Calculated properties

According to HSE, AgAuZnGeTe₄ (#82) has a calculated smallest direct gap of 0.451 eV and a hole mass (harmonic mean over directions) of 0.109 m_e.
According to TASK, orthorhombic Sb₂Se₃ has a calculated smallest direct gap of 1.673 eV. Measurements on it find a smallest direct gap of 1.22 eV.
At the HSE level, CaPtWO₆ (#149) shows a calculated smallest direct gap of 3.604 eV.
According to HSE, SrBaAgBi (#216) has a calculated smallest direct gap of 0.672 eV.
According to ωB97X, Te₄As₃PI₄ (#156) (under uniaxial strain of +0.8% in the [11̄00] direction) has a calculated smallest direct gap of 4.848 eV.
At the HSE level, BaSrAl₄S₄Se₄ (#21) (under 2 GPa pressure) shows a calculated smallest direct gap of 4.427 eV.
According to HISS+SOC, ordered GaAs₀.₄Sb₀.₆ (#119) has a calculated smallest direct gap of 0.879 eV.
According to HISS, MgCd₂Hg₂Se₅ (#119) (under uniaxial strain of -2.4% in the [110] direction) has a calculated smallest direct gap of 1.247 eV, an energy relative to the unstrained cell of 1.417 meV/atom and a uniaxial stress, positive in tension of -0.647 GPa.
At the GGA-PBEsol level, defect stannite ZnGa₂Se₄ (#121) shows a calculated smallest direct gap of 1.060 eV. As measured, ZnGa2Se4 (I-42m) has a band gap of 2.32 eV (defective stannite, single crystal, 298 K, optical absorption).
At the WC level, ordered Ge₀.₆₂₅Si₀.₃₇₅ (#6) shows a calculated smallest direct gap of 0.255 eV.
According to HSE, LaCN₂Br (#11) (keeping the LaCN₂Cl lattice) has a calculated smallest direct gap of 4.904 eV.
At the optB88-vdW level, LiGe₂H₃O₅ (#1) shows a calculated smallest direct gap of 2.114 eV.
According to HSE06+D3(BJ), TaNbO2Br4I2 (Cm) has a calculated smallest direct gap of 1.829 eV.
At the sX-LDA level, GaAl₂PSb₂ (#44) shows a calculated smallest direct gap of 0.903 eV.
At the mBEEF level, ordered Ge₀.₅Si₀.₅O₂ (#82) shows a calculated smallest direct gap of 5.580 eV.
At the HISS level, ordered Ge₀.₂₅Si₀.₇₅C (#115) (under uniaxial strain of +1.5% in the [001] direction) shows a calculated smallest direct gap of 2.894 eV.
According to HSE, Cs₂Te₅ (#12) has a calculated smallest direct gap of 1.330 eV.
According to sX-LDA, ZrSn₃S₈ (#166) has a calculated smallest direct gap of 0.960 eV.
At the HSE level, Hg2ZnSSe2 (P3m1) shows a calculated smallest direct gap of 0.360 eV.
According to r²SCAN, CsKAg₂Te₂ (#164) has a calculated smallest direct gap of 0.962 eV.
At the HSE level, PdAl2F6 (Fm-3m) shows a calculated smallest direct gap of 1.417 eV.
According to DD-r²SCANH, CSe (#62) has a calculated smallest direct gap of 4.798 eV.
At the DD-RSH-CAM level, Ag₃SO₄F (#215) (under uniaxial strain of -1% in the [110] direction) shows a calculated smallest direct gap of 6.041 eV.
At the DD-RSH-CAM level, ordered Hg₀.₅Zn₀.₅S (#31) shows a calculated smallest direct gap of 1.839 eV.